Simulation summary

Task: estimate the DFT-r2SCAN result for rhombohedral Mg3Li2Si2 (space group R3m, no. 160).
Answer: ΔH_f -0.2 eV per atom

Task: estimate the DFT-r2SCAN result for hexagonal Ni6MgSi4 (space group P-6m2, no. 187).
Answer: ΔH_f -0.5 eV per atom

Task: estimate the DFT-r2SCAN result for HfTaMn (space group I4mm).
Answer: calculated density 13.93 g/cm^3, formation energy ΔE_cp relative to the most competing phases 112 meV atom⁻¹, cohesive energy 5.84 eV per atom and total density of states (TDOS) at E_F 0.84 per eV per atom

Q: What does r2SCAN+rVV10 give for orthorhombic Al5O9B (space group Cmc2_1, no. 36)?
A: The atomic volume is 11 Å³/atom.
In experiments on it, the volume is 10.91 Å³/atom (diffraction).

Q: What does DFT (LDA) give for MoRhP (space group Pnma) (compare: mixture)?
A: The DFT-LDA atomic volume is 13.11 Å³/atom and the E_form calculated within the LDA is -0.706 eV per atom.

Q: What does r2SCAN+rVV10 give for rhombohedral InCdSbTe (space group R3m, no. 160)?
A: The atomic volume is 35 Å³/atom.

Q: What does r2SCAN+rVV10 give for tetragonal Rb4OBr2 (space group I4/mmm, no. 139)?
A: The total magnetic moment per atom is 0.0 Bohr magnetons per atom.

Task: estimate the DFT-r2SCAN result for the (10-10) surface of Zr5Sn3C (space group P63/mcm).
Answer: molecular H2 adsorption energy (DFT, r2SCAN) -0.24 eV

Task: estimate the DFT-r2SCAN result for Na2Ta4O11 (space group R-3c).
Answer: G-modulus 58 GPa and Young's modulus of elasticity 156 GPa

Task: estimate the DFT-PBEsol result for the (321) cubic Mg16S15Br surface (space group I-43m, no. 217) (remark: perhaps lowered by a distortion).
Answer: surface energy σ 0.7 J/m^2

Task: estimate the r2SCAN+rVV10 result for CuNiS2 (space group R3m).
Answer: bulk modulus 105 GPa

Task: estimate the the study of adsorption in HSE06 (starting from r2SCAN's structures) result for the (001) monoclinic WSn3O6 surface (space group C2/c, no. 15).
Answer: ΔE_H* (HSE06) 0.77 eV